Computed values

According to r2SCAN+rVV10, Ti₆ZnAl₂ [I4/mmm, no. 139] (NM calculation) has a volume of 16.2 Å³/atom.

According to r2SCANh, Sr9As4O3 [Cmc21] (no spin) has a volume of 27.1 Å³/atom.

According to DFT (r2SCAN), YNi₂Si₂ [I4/mmm, no. 139] has a volume of 14.8 Å³/atom. Experiment gives it a volume of 14.97 Å³/atom (diffraction).

At the DFT (r2SCAN) level, K₁₄TlY₁₀Sc₅S₃₀ [C2, no. 5] shows a volume of 24.9 Å³/atom.

According to DFT (r2SCAN), Rh₂Zn [Immm, no. 71] has a volume of 13.7 Å³/atom.

At the DFT (r2SCAN) level, Tb₅O₄F₇ [Aem2, no. 39] shows a volume of 13.2 Å³/atom.

According to DFT (r2SCAN), Ti₆Si₂C [P6̄2m, no. 189] has a volume of 14.1 Å³/atom.

At the hybrid DFT (HSE06) level, SiAs12O20 [I-4] shows a volume of 18.8 Å³/atom.